EV93 predicts that Nb4S5Se3 (space group P3m1) has an electronic DOS in a window of about ±0.4 eV centered on the Fermi energy of 0.726 states/eV per atom.

PBEsol gives orthorhombic IrW3O8 (space group No. 71) (remark: doubtful: the cells may differ in a second way, such as a distortion that only some of them made, so their differences needn't come from the stated change) a frequency of the highest optical mode at Γ in the computed cell of 872.9 cm^-1.

PBEsol gives tetragonal GaAl4Sb5 (space group No. 119) a bulk modulus B of 53 GPa.

LDA predicts that FeAu (space group P4/nmm) has a calculated band gap of 0.00 eV.

r2SCAN predicts that AgBiSnS4 (space group Imma) has a lowest zone-centre optic mode frequency (negative when imaginary) of 39.92 cm^-1, a lattice thermal conductivity (κxx + κyy + κzz)/3 at 300 K of 1.359 W/(m K) and a mean κ_lat of the monoisotopic crystal at T = 300 K of 1.361 W/(m K).

SCAN+rVV10 predicts that tetragonal SnSe2 (space group No. 115) has a volume per atom of 30.0 Å³/atom. Measurements on SnSe2 (P-3m1) find a volume of 25.74 Å³/atom (diffraction).

PBEsol predicts that K4Pt2S2TeSe (space group Cm) (remark: doubtful) has a CBM effective mass of 0.52 m0.

MS0 gives tetragonal KNaCdSnS4 (space group No. 82) a calculated direct band gap of 2.578 eV.